First-principles data

According to MACE-MPA-0 (machine-learned potential), SrCoCuGe2 in #119 has a heat of formation of -0.34 eV per atom. At the HSE12 level, YTaN2O in #99 (at the lattice parameters of LaTaN2O) shows a calculated bandgap of 2.02 eV. In the lab, unstrained YTaN2O (alloy, Pnma) shows a band gap of 2.1 eV (diffuse reflectance). According to DFT-r2SCAN, Zr3Ti3Ta2N2 in #69 has a heat of formation of -0.75 eV per atom. According to PBEsol+D3(BJ), LaCuO3 in R-3c has a N(E) within ~0.2 eV of EF of 0.265 states/eV per atom. At the CHGNet 0.3.0 (machine-learned potential) level, rock-salt CsF shows a volume per atom of 29.0 Å³ per atom. As measured, it has a volume of 27.11 Å³/atom (diffraction). According to DFT-PBEsol, RbMgAuTe2 in #119 (remark: without LO-TO splitting) has a highest phonon wavenumber at q = 0 (without LO–TO splitting) of 255 1/cm. At the DFT (LDA) level, CdClI in #11 (uniaxial ε_[001] = +3.6%, ε⊥ = 0) shows a CBM effective mass of 0.30 m_0. At the DFT (LDA) level, C4H7I2NS2 in #9 (+0.8% strain applied along the [010] axis) shows a calculated lowest direct band-gap energy E_dir of 2.188 eV. According to r²SCAN+D4, CO2 in P42/mnm (started as P41212) has a relative total energy (Pa-3 phase taken as zero) of 8.78 meV/atom. At the DFT-PBEsol level, Ru2Ni in #63 shows an incompressibility of 302 GPa. According to MACE-MPA-0 (machine-learned potential), Mn2Ir in #12 (under 6 GPa) has a volume per atom of 11.9 Å³ per atom. At the r²SCAN-L level, HfRuGe in #62 (remark: doubtful: it includes the strain energy of another functional's geometry) shows a relative total energy (P-62m phase taken as zero) of 48.66 meV/atom. At the revPBE0 level, K2LiGaF6 in #225 (under 7.5 GPa) shows a calculated lowest direct band-gap energy E_dir of 10.38 eV. At the DFT-PBEsol level, a two-dimensional structure of AlOCl shows an E_vac − E_CBM of 1.92 eV. At the DFT-PBEsol level, Sc3Cu2Li in #123 (at the lattice parameters of Sc3Cu2Zn) shows a N(E) within ~0.2 eV of EF of 0.798 states/eV per atom, a VRH shear modulus G of 35.07 GPa, a Young's modulus E in the Hill approximation of 91.03 GPa, an elastic stiffness constant C11 of 118.2 GPa, an elastic stiffness constant C12 of 68.52 GPa and an elastic stiffness constant C13 of 57.58 GPa. According to r²SCAN+SOC, Sr4Au3Sb in #139 (biaxial ε∥ = -1%, (001) plane) has a volume per atom of 28.6 Å³ per atom. At the DFT-r2SCAN level, TaNb4As5 in R-3m (at 6 GPa) shows a volume per atom of 17.5 Å³ per atom. At the PET-MAD-S 1.6 (machine-learned potential) level, Cd2MoWO8 in #82 shows a volume per atom of 12.4 Å³ per atom. According to MACE-MPA-0 (machine-learned potential), TiVNi2Si4 in #139 has a volume per atom of 12.2 Å³ per atom. At the r²SCAN+D3(BJ) level, SiSSe in #25 shows a calculated bandgap of 0.94 eV. According to vdW-DF-C09, VFeCoNi in Pmmm (at 3 GPa) (remark: doubtful) has a calculated bandgap of 0.00 eV. At the SevenNet-0+D3(BJ) (machine-learned potential) level, ordered Cs1.5Rb0.5Se in #122 shows a heat of formation of -1.11 eV per atom. According to HSE12, W18O49 in #10 has a volume per atom of 13.0 Å³ per atom. As measured, it has a volume of 13.13 Å³/atom (diffraction). According to DFT-PBEsol, Mo6MnFeAl4C4 in #8 (+1.6% strain applied along the [010] axis) has a unit cell dimension a of 26.39 angstrom, a b lattice parameter of 3.018 angstrom, a unit-cell edge length c of 5.130 angstrom, a theoretical density of 6.979 g/cm^3, a mean nearest-neighbour distance of 2.199 angstrom and a shortest Mn–neighbor distance in the first coordination shell of 1.931 angstrom.